DFT results

Crystal; Symmetry; Case; expt.; Method; Remark; Result
KAg2SbS4; No. 121; -; -; optB86b-vdW; -; ΔE_f -0.4 eV atom⁻¹
rutile stannic oxide; -; r2SCAN-optimized structure; electronic permittivity 4 (rutile); DFT (PBEsol); on the structure from r²SCAN; optical dielectric constant 4.64
cubic disodium tungstate; -; -; volume 13.59 Å³/atom (298 K, diffraction); HSE06 hybrid DFT; -; mean atomic volume 14 Å^3/atom
delafossite CuAlO2; R-3m; -; static permittivity 9.3 (single crystal, in the basal plane, infrared reflectance and fringe fit); r²SCAN+rVV10; -; ε_s 9
rock-salt thorium mononitride; No. 225; -; formation enthalpy -391.2 kJ/mol, or -2.027 eV/atom (298.15 K, National Bureau of Standards selected value); SCAN; -; ΔE_f -1.7 eV atom⁻¹
EuGa2Se4; No. 70; -; -; RPBE; -; ΔE_f -1.0 eV atom⁻¹
Na7Co2O6; No. 15; -; -; LAK; -; "spin moment per Co atom 2.60 Bohr magnetons; spin moment per O atom 0.26 Bohr magnetons"
cubic hafnium(IV) nitride; No. 220; -; -; r²SCANh; -; "polycrystalline shear modulus G 121 GPa; Young's modulus of a randomly oriented polycrystal 307 GPa; effective isotropic Poisson ratio 0.268; single-crystal elastic constant C11 413 GPa; single-crystal elastic constant C12 125 GPa; single-crystal elastic constant C13 125 GPa"
413 MAX phase AlTi4N3; -; -; a = 2.988, c = 23.372 Å (Rietveld refinement of neutron and X-ray powder diffraction); BEEF-vdW; -; "cell parameter a 2.993 Å; lattice parameter c 23.486 Å"
cobalt monoboride; No. 62; -; -; revTPSS; -; spin moment per Co atom 0.00 Bohr magnetons
gallium(III) nitride; -; -; volume 11.52 Å³/atom (diffraction); optB86b-vdW; -; mean atomic volume 12 Å^3/atom
strontium hexaboride; No. 221; -; a = 4.198 Å (CaB6 type, 300 K, X-ray diffraction); rVV10; -; cell parameter a 4.195 Å
molybdenum borocarbide; No. 63; -; Young's modulus 460 GPa (orthorhombic); r2SCAN meta-GGA; -; "polycrystalline shear modulus G 196 GPa; Young's modulus of a randomly oriented polycrystal 491 GPa; effective isotropic Poisson ratio 0.254; single-crystal elastic constant C11 557 GPa; single-crystal elastic constant C12 212 GPa; single-crystal elastic constant C13 220 GPa"
sillenite-type bismuth silicon oxide; -; -; C44 24.7 GPa (cubic, single crystal, 298 K); LAK; -; "single-crystal elastic constant C33 120 GPa; single-crystal elastic constant C44 20.5 GPa; single-crystal elastic constant C66 20.5 GPa"
PbCuAsS3; Pmn21; -; -; PBE+D3; -; ΔE_f -0.3 eV atom⁻¹
Li2In2SiSe6; Cc; -; optical gap 2.54 eV (at an unstated temperature); RPBE; -; theoretical energy gap 1.6 eV
Cs2ZnGe3Te8; No. 19; geometry from r2SCAN plus rVV10 nonlocal correlation; band gap 1.07 eV (orthorhombic); HSE06 hybrid DFT; -; theoretical energy gap 1.2 eV
strontium hexaferrite (SrFe12O19); -; -; a = 5.885 Å (magnetoplumbite); DFT (PBEsol); -; "cell parameter a 5.574 Å; lattice parameter c 21.884 Å"
cadmium chromium selenide spinel; -; -; volume 22.07 Å³/atom (diffraction); DFT (PBE); -; mean atomic volume 23 Å^3/atom
orthorhombic perovskite strontium plumbate; -; -; band gap 1.76 eV (optical); DFT (PBE); -; theoretical energy gap 0.8 eV
K3Nb2AsSe11; No. 9; geometry from r2SCAN plus rVV10 nonlocal correlation; -; G0W0@HSE06; -; theoretical energy gap 2.5 eV
Ce3Ga3Ge2O10S3; P-62c; -; -; BLYP; -; ΔE_f -2.2 eV atom⁻¹
LuFe2O4; No. 166; -; -; r²SCANh; -; Θ_D 440 K
Zr3Al; Pm-3m; -; Young's modulus 135 GPa (L1_2); optB86b-vdW; -; "polycrystalline shear modulus G 57.3 GPa; Young's modulus of a randomly oriented polycrystal 145 GPa; effective isotropic Poisson ratio 0.268; single-crystal elastic constant C11 153 GPa; single-crystal elastic constant C12 79.8 GPa; single-crystal elastic constant C13 79.8 GPa"
indium(I) bromide; No. 63; geometry from r2SCAN plus rVV10 nonlocal correlation; -; RPA; -; cohesive energy per atom 2.59 eV atom⁻¹
CoCO3; R-3c; -; -; r²SCAN+U; -; spin moment per Co atom 2.64 Bohr magnetons
bismuth thiophosphate; No. 73; -; a = 10.601, b = 11.112, c = 19.661 Å (diffraction, on the paper's own axes); RPBE; it relaxed far from the starting structure; "cell parameter a 11.841 Å; b lattice parameter 11.394 Å; lattice parameter c 22.224 Å"
spinel cadmium chromite; No. 227; -; a = 8.584 Å (spinel); vdW-DF-cx; -; cell parameter a 8.582 Å
Ba; Im-3m; -; longitudinal speed of sound 2.16 km/s, transverse speed of sound 1160 m/s (295 K), Debye temperature 110 K (bcc); r²SCAN+D3; -; "longitudinal sound speed 2.17 km/s; transverse speed of sound 1.31 km/s; Θ_D 106 K"
calcite-type ferric borate; No. 167; -; -; revPBE+D3; D3 may have made this false; highest Γ-point phonon frequency including LO-TO splitting 1261 1/cm
TlTaS3; No. 62; -; volume 22.97 Å³/atom (diffraction); revPBE+D3; -; mean atomic volume 22 Å^3/atom
spinel CdFe2O4; Fd-3m; -; -; optB86b-vdW; -; mean atomic volume 12 Å^3/atom